First-principles data

Li2Fe3BiO8 (R-3m); r2SCAN meta-GGA; total magnetic moment per atom: 0.00 μB per atom
Fe2BaB2O6 (I4/mcm); r2SCAN meta-GGA; max. atomic spin moment ms: 3.660 Bohr magnetons
NiSrSi2O6 (C2/c); PET-OMat-S (machine-learned potential); Hill-averaged shear modulus GH: 63.72 GPa; Young's modulus (Voigt–Reuss–Hill average): 160.3 GPa; isotropic Poisson ratio (VRH): 0.258; longitudinal wave velocity of the polycrystalline aggregate: 6.828 km s⁻¹; transverse elastic wave velocity in the polycrystal: 3.901 km s⁻¹; θD from the mean sound velocity: 566.3 K
Zr10CrSb5 (I422); DFT (PBE); unit-cell parameter a: 11.19 Å; lattice constant c: 5.573 Å
Pd2LiSb (Fm-3m); DFT (PBEsol); volume: 15.5 Å³/atom
vacancy-ordered double perovskite cesium hexaiodoplatinate(IV), +0.8% equibiaxial strain in (111); r2SCAN meta-GGA; calculated bandgap energy: 0.77 eV [experimental value: unstrained Cs2PtI6 (Fm-3m): optical gap 1.3 eV (powder, UV-vis-NIR with integrating sphere)]
Ni2Eu2LuP3 (Cmcm); PBE+U; volume: 19.1 Å³/atom
SnCuO2 (P4/nmm); DFT-LDA (remark: doubtful: it includes the strain energy of another functional's geometry); E_f: -1.10 eV atom⁻¹
SnS (P63/mmc); LDA (VWN) (remark: doubtful: it includes the strain energy of another functional's geometry); relative energy E_rel (reference: Pnma structure): 111.5 meV atom⁻¹
InGaAl2Sb4 (Cm); PET-MAD-S 1.6 (machine-learned potential); volume: 30.7 Å³/atom
tantalum disulphide (R-3m); PBE+D3(BJ); ρλ figure of merit for basal-plane transport: 9.461 10⁻¹⁶ Ω m²; (ρλ)_c: 91.61 10⁻¹⁶ Ω m²
NbBiSr2O6 (Pmm2); DFT (PBE) (remark: doubtful: it includes the strain energy of another functional's geometry); E_f: -2.32 eV atom⁻¹
Co6MgP4 (P-6m2); DFT (PBE); volume: 11.4 Å³/atom [experimental value: volume 11.62 Å³/atom (diffraction)]
Al3NiCo2 (P-3m1); DFT (PBE); volume: 11.8 Å³/atom
lanthanum orthoniobate (I41/a), +1% equibiaxial strain in (001); DFT (PBE); volume: 14.6 Å³/atom [experimental value: unstrained LaNbO4 (C2/c): volume 13.95 Å³/atom (diffraction)]
AlIn2P3 (P3m1); r2SCAN meta-GGA; volume: 23.9 Å³/atom